Computed values

NaNGeO in R3m by HSE06@PBE → calculated smallest direct gap 1.610 eV
TiSiO₄ in I4̄, at the lattice parameters of GeSiO₄ by GGA-PBE → calculated smallest direct gap 4.644 eV
Al2GaN3 in Immm by AM05 → calculated smallest direct gap 2.796 eV [measured: Al2GaN3 (alloy, P63mc): band gap = 4.87 eV (film, optical transmittance and reflectance)]
BaMg₂Sb₂ in P3̄m1 by DFT-LDA → calculated smallest direct gap 1.544 eV